Computed values

cubic NbFePb2O6 (Fm-3m) | r2SCAN (remark: not the ground state) | ΔEf -1.94 eV/atom
Ca2AgAl7 (P4mm) | SG4 | ΔEf -0.23 eV/atom
Pb2SiGe3 (Cm) | HSE06 | ΔEf 0.22 eV/atom
triclinic Cu2SrSiSSe3 (P1) | PBEsol (remark: without LO-TO splitting) | highest Γ-point phonon frequency 462 cm⁻¹
rhombohedral Sn3Te2Se (R32) | HISS | N(E) within ~0.2 eV of EF 0.273 states/eV per atom
CaMg2Ga2 (I4/mmm) | HSE12s | calculated band gap Eg 0.00 eV
B2CTe (I-42d) | r2SCAN | effective mass of electrons 0.26 mₑ
tetragonal Sr2STe (P4/mmm) | DD-PBE0 | calculated band gap Eg 3.01 eV
PbCd2Te3 (Cc) | LDA | calculated min. direct gap 1.491 eV
rhombohedral InHf2N (R-3m) | r2SCAN | ΔEf -1.09 eV/atom
monoclinic CdPb3SSe3 (Cm) | r2SCAN | direction-averaged hole mass mh (harmonic mean) 0.263 mₑ
orthorhombic RhIrW2 (Pmm2) | mBEEF | volume per atom 14.3 Å³ per atom
rhombohedral YSbO3 (R3m) | LDA | effective mass of electrons 0.70 mₑ
BaMg2N2 (P-3m1), at 6 GPa | r2SCAN0 | calculated min. direct gap 3.147 eV
tetragonal Zr4SiSn (I422) | r2SCAN | ρ × λ parallel to the c axis 14.81 10⁻¹⁶ Ω m²
hexagonal Al3Ga2RuSc3 (P-62m) | HSE12s+SOC | calculated band gap Eg 0.00 eV
WTa (Fd-3m) | r2SCAN | N(E) within ~0.2 eV of EF 0.711 states/eV per atom | intraband plasma frequency ωp (isotropic average) 7.890 eV | ρ0λ averaged over transport directions 6.422 10⁻¹⁶ Ω m²
rhombohedral MgI2 (magnesium diiodide) (R-3m) | LDA | volume per atom 32.5 Å³ per atom [experiment: MgI2 (P-3m1): volume 34.18 Å³/atom (150 K, diffraction)]
Mn3GaN (Pm-3m) | r2SCAN | volume per atom 12.7 Å³ per atom [experiment: volume 11.85 Å³/atom (diffraction)]
Sc3LuO6 (P3m1) | MACE-MPA-0 (machine-learned potential) | ΔEf -3.62 eV/atom
L12 NbRu3 (Pm-3m), +2% uniaxial strain along [001], other dimensions held | r2SCAN | average nearest-neighbor distance 2.738 Å | distance from ruthenium to the closest atom in its first coordination shell 2.738 Å | maximum distance from Ru to its first-shell neighbors 2.765 Å
tetragonal In4RbI5 (I4/m) | r2SCAN+rVV10 | direction-averaged hole mass mh (harmonic mean) 0.471 mₑ
ScWO4 (Cmmm) | PBEsol | compression modulus 214 GPa
trigonal SnHf3Se8 (P-3m1) | r2SCAN+rVV10 (remark: doubtful: it includes the strain energy of another functional's geometry) | ΔEf -1.23 eV/atom